{"compound": "Al2 In3 Sb5", "space_group": "Imm2, No. 44", "method": "TASK", "theoretical direct gap Eg,dir [eV]": 1.268}
{"compound": "Cl6 Cs1 V1 (010) surface", "space_group": "C2/m, No. 12", "system": "d_slab = 6.9 Å", "method": "HSE03", "theoretical direct gap Eg,dir [eV]": 1.895}
{"compound": "Cu1 Ir1 S2 (112̄0) surface", "space_group": "R3̄m, No. 166", "system": "d_slab = 10.7 Å", "method": "r2SCAN+SOC", "theoretical direct gap Eg,dir [eV]": 0.478}
{"compound": "Bi1 Te4 Tl5", "system": "(110) film, about 9 Å thick, orientation given in the ordered crystal's axes, with silver in place of the outermost thallium", "method": "HSE12s", "theoretical direct gap Eg,dir [eV]": 1.395}
{"compound": "Ba2 Sn1 Zn1 (010) surface", "space_group": "P2₁/m, No. 11", "system": "d_slab = 9.6 Å", "method": "HISS", "theoretical direct gap Eg,dir [eV]": 0.379}
{"compound": "Ir1 Ta1 Zn2", "space_group": "I4̄m2, No. 119", "method": "vdW-DF-C09", "remark": "doubtful: the gap is so narrow that the bands may be crossed or inverted", "theoretical direct gap Eg,dir [eV]": 0.873}
{"compound": "Mg1 Te2 (010) surface", "space_group": "Pnnm, No. 58", "system": "d_slab = 10.6 Å", "method": "hybrid DFT (HSE06)", "theoretical direct gap Eg,dir [eV]": 1.429}
{"compound": "Be2 Cd1 Se3 (010) surface", "space_group": "Fdd2, No. 43", "system": "d_slab = 11.6 Å", "method": "hybrid DFT (HSE06)", "theoretical direct gap Eg,dir [eV]": 3.354}
{"compound": "Au1 In1 Zr1", "space_group": "F4̄3m, No. 216", "method": "DFT (r2SCAN)", "theoretical direct gap Eg,dir [eV]": 0.764}
{"compound": "Ag2SnS2Se", "space_group": "Cmc21", "system": "(100) surface, 6.1 Å film", "method": "DFT-LDA", "theoretical direct gap Eg,dir [eV]": 1.735}
{"compound": "O6 Ti1 Zr2 (001) surface", "space_group": "P4₂/mnm, No. 136", "system": "d_slab = 14.1 Å", "method": "DFT (PBEsol)", "theoretical direct gap Eg,dir [eV]": 2.646}
{"compound": "As3 In5 P2 (100) surface", "space_group": "I4̄m2, No. 119", "system": "d_slab = 8.5 Å", "method": "hybrid DFT (HSE06)", "theoretical direct gap Eg,dir [eV]": 1.584, "observed": "As3 In5 P2 (alloy, F-43m): band gap = 0.79 eV (film, 77 K, photoluminescence)"}
{"compound": "Nb2 O3 (0001) surface", "space_group": "R3̄, No. 148", "system": "d_slab = 9.6 Å", "method": "N12-SX", "theoretical direct gap Eg,dir [eV]": 0.951}
{"compound": "H1 N1 Sr1", "space_group": "I4mm, No. 107", "method": "GLLB-SC", "theoretical direct gap Eg,dir [eV]": 4.204}
{"compound": "Hg1 S2 Zn1", "space_group": "Cm, No. 8", "method": "HISS", "theoretical direct gap Eg,dir [eV]": 1.962}
{"compound": "As1 Ca2 Cd1 Sb1 (100) surface", "space_group": "Cmc2₁, No. 36", "system": "d_slab = 8.8 Å", "method": "DFT (PBEsol)", "theoretical direct gap Eg,dir [eV]": 0.599}
{"compound": "Li2 O3 Sn1 (100) surface", "space_group": "Cmc2₁, No. 36", "system": "d_slab = 15.1 Å", "method": "HSE06@PBE", "theoretical direct gap Eg,dir [eV]": 3.846}
{"compound": "Cd2 Mg1 S1 Te2 (112̄0) surface", "space_group": "P3m1, No. 156", "system": "d_slab = 11.0 Å", "method": "WC", "theoretical direct gap Eg,dir [eV]": 1.447}
{"compound": "Al1 In1 Se2 (001) surface", "space_group": "C2/c, No. 15", "system": "d_slab = 7.4 Å", "method": "HSEsol", "theoretical direct gap Eg,dir [eV]": 1.993}
{"compound": "Mg1 S4 Te1 Zn4", "space_group": "R3m, No. 160", "method": "hybrid DFT (HSE06)", "theoretical direct gap Eg,dir [eV]": 1.278}
{"compound": "As1 Cd1 Sb1 Sn1 (010) surface", "space_group": "Cc, No. 9", "system": "d_slab = 13.4 Å", "method": "hybrid DFT (HSE06)", "theoretical direct gap Eg,dir [eV]": 1.007}
{"compound": "Si1 Te1", "space_group": "Cmc2₁, No. 36", "method": "HISS+SOC", "theoretical direct gap Eg,dir [eV]": 1.363}
{"compound": "Al2 In3 N2 P3 (100) surface", "space_group": "Imm2, No. 44", "system": "d_slab = 7.5 Å", "method": "r2SCAN+D3(BJ)", "theoretical direct gap Eg,dir [eV]": 0.871}
{"compound": "tetragonal AgTaO₃ (100) surface", "system": "d_slab = 8.3 Å", "method": "GW (G0W0 from r2SCAN)", "theoretical direct gap Eg,dir [eV]": 4.395}